| formula | symmetry | case | experiment | functional | remark | result |
|---|---|---|---|---|---|---|
| L12 Pt3Al | - | - | - | LDA (VWN)+SOC | - | density of states within about 0.2 eV of the Fermi level 0.650 states/eV per atom; mean Fermi velocity 3.514 10⁵ m/s |
| HfV2CN2 | #107 | - | - | r²SCAN | - | volume 10.0 Å³/atom |
| FrNa2AsS4 | I-42m | +2.25% biaxial strain in the (100) plane, other dimensions held | - | r²SCANh | - | calculated smallest direct gap 3.234 eV |
| γ-silicon nitride | #227 | +1.6% [001] uniaxial strain | unstrained Si3N4 (P63/m): highest zone-centre phonon 1047 cm⁻¹ (Raman) | PBEsol | without LO-TO splitting | highest zone-center phonon frequency 945 cm-1 |
| Mg4Zn4S5Se3 | #156 | - | - | PBEsol | - | calculated smallest direct gap 1.623 eV |
| Zr2TiNi | #123 | - | - | PBEsol | - | formation energy -0.19 eV/atom |
| Lu4SnC2Sb | #187 | at the lattice parameters of Sc4SnC2Sb | - | PBEsol | - | lowest optical phonon at the zone centre (negative if imaginary) 50.15 cm⁻¹ |
| InGaN2 | #156 | uniaxial [0001] strain of -3%, laterally clamped | In0.5Ga0.5N (alloy, wurtzite, P63mc): band gap 1.75 eV (film, 295 K, optical absorption) | WC | - | calculated band gap 0.51 eV |
| NbSiAs | #129 | - | - | r²SCAN | - | formation energy -0.65 eV/atom |
| SrPb2O2F2 | #12 | - | - | CAM-B3LYP | - | calculated band gap 6.19 eV |
| HfTiN2O | #107 | under biaxial strain of +1.6% in the (110) plane | - | r²SCAN | - | lowest optical phonon at the zone centre (negative if imaginary) 170.2 cm⁻¹; mean electronic relative permittivity 6.305; long-wavelength refractive index (mean over directions) 2.511 |
| GaAlBP3 | #44 | - | - | PBEsol | - | mean electron effective mass 0.34 m_e |
| YGa2 | #191 | - | volume 21.10 Å³/atom (diffraction) | r²SCAN | - | volume 20.8 Å³/atom |
| Zn3S2Se | #160 | under biaxial strain of +4.5% in the (0001) plane | - | PBEsol | - | calculated band gap 1.45 eV |
| Rb2HfCl4Br2 | #139 | - | - | SevenNet-l3i5 (machine-learned potential) | - | volume 33.5 Å³/atom |
| RhCdIn | Imma | - | - | BEEF-vdW | - | calculated band gap 0.00 eV |